DFT results

[DFT-LDA] GeAlAsSe (space group P4/mmm), neutral As_Se, 32-atom host supercell: DOS near EF (about ±0.4 eV) = 0.253 states/eV per atom
[r2SCAN meta-GGA] (100) TiCd surface (space group P4/nmm), 8.6-Å-thick slab (remark: doubtful: it includes the strain energy of another functional's geometry): surface energy σ = 1.33 J/m^2
[PBE+D3(BJ)] alpha-Ca: average volume per atom = 41.4 Å³ per atom [lab value: volume = 43.93 Å³/atom (298 K, diffraction)]
[PET-OMAD-S (machine-learned potential)] ScTaC2 (space group R-3m): isotropic shear modulus μ (Hill approximation) = 169.2 GPa, Young's modulus (Voigt–Reuss–Hill average) = 406.0 GPa, c11 = 455.4 GPa, c12 = 105.6 GPa, c13 = 121.5 GPa, c33 = 419.6 GPa